Computed values

## zinc-blende AlAs in F-43m, +4.5% shear strain between [001] and [110]
RS-DDH results
calculated smallest direct gap: 2.538 eV
experimental value: unstrained AlAs (zincblende, F-43m): smallest direct gap = 3.03 eV (300 K, excitonic gap, high impurity content, photoluminescence)

## NaGeCl3 in R3c, no. 161, (0001) plane strained biaxially by +2.25%
HSE06 hybrid DFT results
calculated smallest direct gap: 5.039 eV

## GaGeS in R-3m, no. 166
HSE06 hybrid DFT results
calculated smallest direct gap: 0.717 eV

## K2Li4BiSb in Pmm2, no. 25
BLYP results
calculated smallest direct gap: 0.590 eV

## W2SO5 in P4mm, no. 99, (110) plane strained biaxially by +1.5%
HSE06 hybrid DFT results
calculated smallest direct gap: 1.842 eV
energy relative to the unstrained cell: 4.624 meV/atom
mean in-plane stress, positive in tension: 2.505 GPa

## Rb2NaInI4 in P2/m, no. 10, (100) plane strained biaxially by -0.75%
WC results
calculated smallest direct gap: 2.799 eV

## Mg2AgAlS4 in I-42m, no. 121
HSE06 hybrid DFT results
calculated smallest direct gap: 3.749 eV

## Hf2ZrS6 in Cm, no. 8, [100] axis strained by +2%, remaining dimensions unchanged
HSE06 hybrid DFT results
calculated smallest direct gap: 1.973 eV
energy relative to the unstrained cell: 3.624 meV/atom
uniaxial stress, positive in tension: 2.500 GPa

## As4Se5 in P21/m, at 1.5 GPa
HSE06+D3(BJ) results
calculated smallest direct gap: 1.840 eV

## ZnCdSe2 in P-4m2, no. 115
CAM-B3LYP results
calculated smallest direct gap: 4.354 eV
experimental value: ZnCdSe2 (alloy, F-43m): band gap = 2.1 eV (experimental value quoted from Adachi's 2009 compilation)

## Cs2Rb2OIBr in I4mm
DSH results
calculated smallest direct gap: 4.256 eV

## open-framework Si (Si24) in Cmcm, +1% biaxial strain in the (010) plane, other dimensions held
HSE06 hybrid DFT results
calculated smallest direct gap: 1.108 eV
energy relative to the unstrained cell: 2.654 meV/atom
mean in-plane stress, positive in tension: 1.928 GPa
experimental value: unstrained Si (Cmcm): smallest direct gap = 1.39 eV (powder, optical absorption edge)

## Pb2CdSn3Se6 in C2/m, no. 12, at the lattice parameters of Pb2CdSn3S6
HSE06 hybrid DFT results
calculated smallest direct gap: 0.390 eV

## RbLiHgSe2 in I-4m2
DD-r²SCANH results
calculated smallest direct gap: 1.872 eV

## boron nitride in P-6m2, no. 187
r²SCAN+rVV10 results
calculated smallest direct gap: 5.090 eV
experimental value: BN (hexagonal (layered), P63/mmc): smallest direct gap = 6.42 eV (film, 300 K, photocurrent excitation spectroscopy)

## KAsF4 in C2, no. 5
HSE06 hybrid DFT results
calculated smallest direct gap: 6.465 eV

## RbNaTe in P4/nmm, no. 129
GW (G0W0 from r²SCAN) results
calculated smallest direct gap: 3.645 eV

## Ba2BiI in R-3m, no. 166
SCAN0 results
calculated smallest direct gap: 2.360 eV

## Be2Si2P3Sb in C2, no. 5
PBEsol+D3(BJ) results
calculated smallest direct gap: 0.790 eV

## KLiCu2Br4 in I222, no. 23
HSE06 hybrid DFT results
calculated smallest direct gap: 4.322 eV
hole mass (harmonic mean over directions): 1.113 m_e

## stannite-type Cu2HgSiTe4
HSE06 hybrid DFT results
calculated smallest direct gap: 0.840 eV

## SrMgNI in P63mc, no. 186
HSE06 hybrid DFT results
calculated smallest direct gap: 2.606 eV

## MgS in F-43m
DD-RSH-CAM results
calculated smallest direct gap: 5.532 eV

## Pb3SnS4 in P4/mmm, no. 123
HISS results
calculated smallest direct gap: 0.363 eV

## YSc2AlN4 in Pm, no. 6
RS-DDH results
calculated smallest direct gap: 3.305 eV

## Mg3ZnSeTe3 in R3m, no. 160
HSEsol results
calculated smallest direct gap: 2.263 eV

## Ga2Al3As5 in I-4m2, no. 119
HISS results
calculated smallest direct gap: 2.352 eV

## NaCl-type caesium fluoride, +0.8% uniaxial strain parallel to [001]
GW (G0W0 from PBE) results
calculated smallest direct gap: 8.580 eV

## LiCu3TiS4 in P-43m, no. 215
HSE06 hybrid DFT results
calculated smallest direct gap: 3.051 eV

## BeHgGeTe4 in I-4, no. 82
TASK results
calculated smallest direct gap: 1.111 eV

## boron monoselenide in R3m, no. 160, at the lattice parameters of BS
SCAN+rVV10 results
calculated smallest direct gap: 4.040 eV

## Ga4C2SSe in I-4, no. 82, at the lattice parameters of Al4C2SSe
PBE0 results
calculated smallest direct gap: 2.849 eV